Calculated properties

We ran DFT (PBEsol) on Zr3Bi2Sb in Cmcm (-3% uniaxial strain along [010]) and found that its calculated band gap is 0.00 eV.

When SrAuSe2 in C2/m is calculated with DFT (PBEsol), the calculated band gap is 0.32 eV.

When MgAgAlSe3 in Cm (-1% uniaxial strain along [010]) is calculated with evGW0@r2SCAN, the calculated band gap is 2.31 eV.

When Al3 As2 In3 P4 in P3m1, trigonal is calculated with rSCAN, the calculated band gap is 1.39 eV.

We ran HISS+SOC on Ca2 Ir1 Ni3 P4 in P$\bar{4}$m2, tetragonal (P = 4 GPa) and found that its calculated band gap is 0.00 eV.

When beta-CoGa (uniaxial strain ∥ [001]: +1.2%) is calculated with HISS, the calculated band gap is 0.00 eV.

We ran HSE06+D3 on C28H10F8Te4 in P21/c and found that its calculated band gap is 1.85 eV.

We ran DFT (r2SCAN) on Ag2 Al2 La1 in I4/mmm, tetragonal and found that its calculated band gap is 0.00 eV.

When Sc$_2$S$_3$ (discandium trisulfide) in Fddd, orthorhombic (uniaxial strain ∥ [001]: +1.6%) is calculated with hybrid DFT (HSE06), the calculated band gap is 1.97 eV. In the lab, unstrained Sc2S3 (Fddd) shows a band gap of 2.53 eV (powder, diffuse reflection spectroscopy).

We ran DFT (r2SCAN) on Sn3CdS2Se2 in R-3m and found that its calculated band gap is 0.23 eV.

When Ba1 Bi1 Cu1 in P6$_3$/mmc, hexagonal is calculated with hybrid DFT (HSE06), the calculated band gap is 0.27 eV.

When Cu4 S6 Si1 Sn1 in Cm, monoclinic is calculated with CAM-B3LYP, the calculated band gap is 3.39 eV. Experimentally, Cu2Sn0.5Si0.5S3 (alloy, Cc) has a band gap of 1.4 eV.

When AlHfTaO6 in P42nm is calculated with GW (G₀W₀@r2SCAN), the calculated band gap is 4.63 eV.

When Al3 In1 N2 Sb2 in Cmm2, orthorhombic is calculated with hybrid DFT (HSE06), the calculated band gap is 0.00 eV.

When rhombohedral potassium metaniobate in R3m, rhombohedral (+2.25% [11$\bar{2}$0]/[1$\bar{1}$00] shear strain) is calculated with DFT (LDA), the calculated band gap is 2.37 eV.

When CaSnO$_3$ (calcium metastannate) in R$\bar{3}$, rhombohedral (+0.75% [1$\bar{1}$00]/[11$\bar{2}$0] shear strain) is calculated with M08-SO, the calculated band gap is 7.43 eV. When unstrained CaSnO3 (R-3) is measured, the band gap is 4.4 eV (powder, optical absorption).